Computed values

AM05 gives L12 ZrRh<sub>3</sub> a bulk modulus K of 239 GPa. r2SCANh gives O'3-NaNiO<sub>2</sub> a bulk modulus K of 134 GPa. Experimentally, it has a bulk modulus of 119.6 GPa (monoclinic Jahn-Teller distorted layered, 290 K, high-pressure neutron powder diffraction). revPBE gives calcite-type ZnCO<sub>3</sub> a bulk modulus K of 102 GPa. Experiment gives ZnCO3 (R-3c) a bulk modulus of 124 GPa (compression equation of state). RPBE gives In (space group #139) a bulk modulus K of 31 GPa. Measurements on In (I4/mmm) find a bulk modulus of 42.58 GPa (body-centered tetragonal, adiabatic). rev-vdW-DF2, Reuss's bound, as under hydrostatic pressure predicts that stibnite-type Bi<sub>2</sub>S<sub>3</sub> has a bulk modulus K of 35 GPa. In experiments on Bi2S3 (Pnma), the bulk modulus is 36.6 GPa. optB86b-vdW gives D03 Fe<sub>3</sub>Al a bulk modulus K of 186 GPa. Measurements on Fe3Al (Fm-3m) find a bulk modulus of 136 GPa (298 K, isothermal). r2SCAN, Reuss's bound at 300 K gives NaNO<sub>2</sub> (space group #44) a bulk modulus K of 23 GPa. When it is measured, the bulk modulus is 21.9 GPa (single crystal, diamond-anvil single-crystal XRD). DFT (PBEsol) gives ZnGa<sub>2</sub>O<sub>4</sub> spinel a bulk modulus K of 187 GPa. When ZnGa2O4 (Fd-3m) is measured, the bulk modulus is 233 GPa (spinel). BEEF-vdW gives cubic EuTiO<sub>3</sub> a bulk modulus K of 171 GPa. In the lab, it shows a bulk modulus of 180.9 GPa (cubic perovskite, powder, 300 K, high-pressure x-ray diffraction). vdW-DF2 gives AlB2-type CrB2 (space group P6/mmm) a bulk modulus K of 223 GPa. Experiment gives it a bulk modulus of 240.2 GPa (single crystal, 300 K, rectangular parallelepiped resonance). OFR2 predicts that gamma-Ge<sub>3</sub>N<sub>4</sub> has a bulk modulus K of 234 GPa. Experimentally, it has a bulk modulus of 295 GPa (powder, high-pressure equation of state). HSE06+D3 predicts that rock-salt EuS has a bulk modulus K of 56 GPa. As measured, it has a bulk modulus of 61 GPa (298 K). HSE06 hybrid DFT gives rock-salt LiI a bulk modulus K of 20 GPa. In experiments on it, the bulk modulus is 17.1 GPa (rocksalt, 293 K). r2SCAN+rVV10 gives powellite (CaMoO<sub>4</sub>) a bulk modulus K of 90 GPa. In the lab, it shows a bulk modulus of 82 GPa (high-pressure X-ray diffraction). PBE+D3 predicts that MgAl<sub>2</sub>O<sub>4</sub> spinel (space group #227) has a bulk modulus K of 189 GPa. As measured, it has a bulk modulus of 196.9 GPa (spinel, single crystal, 298 K, adiabatic). LAK, under hydrostatic pressure predicts that chalcopyrite-type ZnGeP<sub>2</sub> has a bulk modulus K of 78 GPa. In experiments on it, the bulk modulus is 79 GPa (energy-dispersive x-ray diffraction in a diamond anvil cell).